Computed values

Al1 Ga2 Li3 O6 in C2/m, #12 by DFT-LDA => lowest optical phonon at the zone centre (negative if imaginary) 162.9 cm⁻¹
Co2 Ge6 Ir1 Mn3 in Cmmm, #65 by DFT (PBEsol) => density 8.663 g/cm³, mean distance to the nearest neighbour 2.449 Å, lattice constant a 5.019 Å, lattice constant b 8.837 Å, lattice constant c 7.872 Å, mean distance from Co to its 10 nearest neighbours 2.484 Å
GeSi2N4 in P21/m, (010) surface, 4.4 Å film by DFT (PBEsol) => electron affinity 5.31 eV
L11 PtAg in R-3m, #166, Li dopant on an Ag site (Li_Ag), 25% Li by DFT (r2SCAN) => lattice constant a 2.778 Å, lattice constant c 13.96 Å, mean distance from the doped site to its 12 nearest neighbours 2.802 Å, change in volume per atom -3.129 %
IrTe2 (iridium ditelluride), (100)-oriented slab, about 10 Å thick, with Se for the outermost Te by DFT (PBEsol) => work function 5.22 eV
C1 Hf1 N1 Ti1 in R3m, #160, O dopant on a N site (O_N), 25% O by WC => density of states within about 0.4 eV of the Fermi level 0.315 states/eV per atom
ordered Na0.5Li0.5Ta0.5Nb0.5O3 in R3, #146 by MACE-MPA-0 (machine-learned potential) => elastic constant C44 47.51 GPa, highest zone-centre vibration of the computed cell 895.9 cm⁻¹, energy of mixing from Li2TaNbO6 and Na2TaNbO6 in the R3 structure 17.70 meV/atom, Poisson's ratio (Hill average) 0.259, longitudinal speed of sound in a polycrystal 5.558 km/s, transverse speed of sound in a polycrystal 3.171 km/s
Ni (nickel), (111)-oriented slab, about 10 Å thick, with Fe for the outermost Ni by DFT (PBEsol) => mean distance to the nearest neighbour 2.451 Å, height between the outermost atoms 8.084 Å, distance from a replaced site to the nearest atom of the rest of the film 2.458 Å
Ni1 Pd1 Si2 in Pmn21, #31, (010) surface plane, 21.5 Å film by vdW-DF2 (remark: doubtful: it includes the strain energy of another functional's geometry) => surface energy 1.12 J/m²
CoNiAl2 in P21 by DFT (r2SCAN) => density of states within about 0.2 eV of the Fermi level 0.735 states/eV per atom
ScGa2AlN4 in P3m1, Mg substituting for Sc, 1 in 4 by DFT (PBE) (remark: doubtful: the moment doesn't fit the electron count, so bands are partly filled on this k-mesh) => calculated widest gap near the Fermi level 2.412 eV, calculated gap between filled and empty levels 0.000 eV
Al6 Fe1 Mo1 in C2/m, #12, (010) surface plane, 7.3 Å film by DFT (PBEsol) (remark: doubtful) => work function 4.47 eV
ordered GaTe0.5Se0.5 in P63mc, #186, 2D form, 2 layers by r²SCAN+D3(BJ) => mean distance to the nearest neighbour 2.496 Å, height between the outermost atoms 13.11 Å, mean spacing of the layers 8.279 Å
Fe2SeTe in P-6m2, (11-20) surface, 6.0 Å film by WC (remark: doubtful: it includes the strain energy of another functional's geometry) => surface energy 0.87 J/m²
ordered Cu2Cd0.5Zn0.5SnS4 in P-42m, #111, Bi dopant on a Sn site (Bi_Sn) (site 2 of 2), 1 in 4 by DFT (PBEsol) => lattice constant a 5.486 Å, lattice constant c 10.86 Å, mean distance from the doped site to its 4 nearest neighbours 2.621 Å, change in volume per atom 1.369 %
GaN (gallium nitride), (110)-oriented slab, about 8 Å thick by HSE06@PBE => calculated band gap 2.87 eV
CrCl3 (chromium(III) chloride) in P3212, #153, 2D form, 1 layer by rev-vdW-DF2 => electron affinity 4.99 eV
Ag1 Al3 in Cmmm, #65, In dopant on an Al site (In_Al) (next to 4 Ag and 8 Al), 1 in 24 by BLYP (remark: doubtful: it includes the strain energy of another functional's geometry) => substitution energy 0.72 eV
litharge-type tin monoxide by rVV10 => volume 18.7 Å³ per atom; vs measured: volume = 17.46 Å³/atom (diffraction)
Ca1 S4 Ti2 in P2/m, #10, Pb dopant on a Ti site (Pb_Ti) (site 2 of 2), 12.5% Pb by DFT-LDA => density of states within about 0.4 eV of the Fermi level 0.509 states/eV per atom
cubic strontium stannate in Pm-3m, #221 by DFT (PBE) => highest zone-centre vibration of the computed cell 775.0 cm⁻¹
TaNi3 in Pmmn, (100) surface, 6.4 Å film by DFT (PBE) => surface energy 2.18 J/m²
InGa3Se4 in P3m1, Cl substituting for Se (site 3 of 4), 1 in 16 by PBE+D3(BJ) => substitution energy 0.53 eV
corundum-type indium oxide, (0001) surface plane, 9.7 Å film by PBEsol+D3(BJ) (remark: doubtful: it includes the strain energy of another functional's geometry) => surface energy 1.52 J/m²
Cd1 Hf1 in P4/nmm, #129, (110) surface plane, 4.3 Å film by r²SCAN+D3(BJ) => surface energy 1.65 J/m²
C2 Hf1 Ta1 in R-3m, #166 by SevenNet-0 (machine-learned potential) => volume 11.8 Å³ per atom
Al1 Ba1 H1 Si1 in P3m1, #156 by DFT (r2SCAN) (remark: doubtful: it includes the strain energy of another functional's geometry) => formation energy -0.53 eV per atom
zinc-blende cadmium sulfide in F-43m, #216 by PBE0@PBE => calculated band gap 2.75 eV; vs measured: band gap = 2.4 eV (zincblende, 300 K, direct)
Al1 C1 Ta1 Ti1 in P-3m1, #164, Hf dopant on a Ti site (Hf_Ti), 1 in 8 by DFT (r2SCAN) => density of states within about 0.4 eV of the Fermi level 0.307 states/eV per atom
Cs1 In1 O2 in P63/mmc, #194, (11-20) surface plane, 3.4 Å film by LAK => ionization energy 4.57 eV
HfMoN2 in P-6m2, (11-20) surface, 7.4 Å film by DFT (PBEsol) => surface energy 1.77 J/m²
Al2O3 (alumina) in R3m, #160, (11-20) surface plane, 9.1 Å film by rigid-ion Morse (force field) => surface energy 2.47 J/m²; vs measured: Al2O3 (phase not stated): mean surface energy = 0.905 J/m² (face)